First-principles data

Crystal & Space group & System & Theory & Remark & Result & measured \\
\hline
LiFeH4 & Cmmm & - & PBE & - & density of states within about 0.2 eV of the Fermi level 0.458 states/eV per atom; spin polarisation near the Fermi level -86.69 %; largest spin moment on one atom 1.768 μB & - \\
NiAl$_{7}$ & No. 65 & under uniaxial strain of -3% in the [100] direction & r2SCAN & - & density of states within about 0.2 eV of the Fermi level 0.376 states/eV per atom & - \\
ordered Zr$_{0.5}$Ti$_{0.5}$N & No. 123 & - & WC & - & density of states within about 0.2 eV of the Fermi level 0.405 states/eV per atom; mean Fermi velocity 7.493 10⁵ m/s & - \\
ordered PtS$_{0.5}$Se$_{1.5}$ & No. 8 & - & TPSS & - & density of states within about 0.2 eV of the Fermi level 0.183 states/eV per atom & - \\
ZrTaC$_{2}$ & No. 25 & under biaxial strain of +1% in the (010) plane & WC & - & density of states within about 0.2 eV of the Fermi level 0.699 states/eV per atom; mean Fermi velocity 3.069 10⁵ m/s & - \\
α-TiO & - & under biaxial strain of -3% in the (001) plane & PBEsol+U & doubtful: the average over energy may be far from the value at the Fermi level itself, and can even change the other way & density of states within about 0.2 eV of the Fermi level 0.277 states/eV per atom & - \\
CoH & Fm-3m & - & PBE & - & density of states within about 0.2 eV of the Fermi level 0.634 states/eV per atom; mean Fermi velocity 3.468 10⁵ m/s; spin polarisation near the Fermi level -56.86 %; largest spin moment on one atom 1.218 μB & ordered moment = 1.3 μB (powder, for Co) \\
BiVS$_{4}$ & No. 10 & under biaxial strain of +1% in the (100) plane & LDA & - & density of states within about 0.2 eV of the Fermi level 0.368 states/eV per atom & - \\
LiIn$_{3}$ & No. 194 & - & optB86b-vdW & doubtful & density of states within about 0.2 eV of the Fermi level 0.360 states/eV per atom & - \\
AgSi2 & I4/mcm & - & LDA & - & density of states within about 0.2 eV of the Fermi level 0.418 states/eV per atom & - \\
B2 LaMg & - & - & r2SCAN & - & density of states within about 0.2 eV of the Fermi level 1.017 states/eV per atom; mean Fermi velocity 3.472 10⁵ m/s & - \\
ordered In$_{0.5}$Ga$_{0.5}$As$_{0.5}$Sb$_{0.5}$ & No. 160 & under biaxial strain of -4.5% in the (0001) plane & PBE & - & density of states within about 0.2 eV of the Fermi level 0.169 states/eV per atom; mean Fermi velocity 4.580 10⁵ m/s; energy relative to the unstrained cell 35.95 meV/atom; mean in-plane stress, positive in tension -4.329 GPa & - \\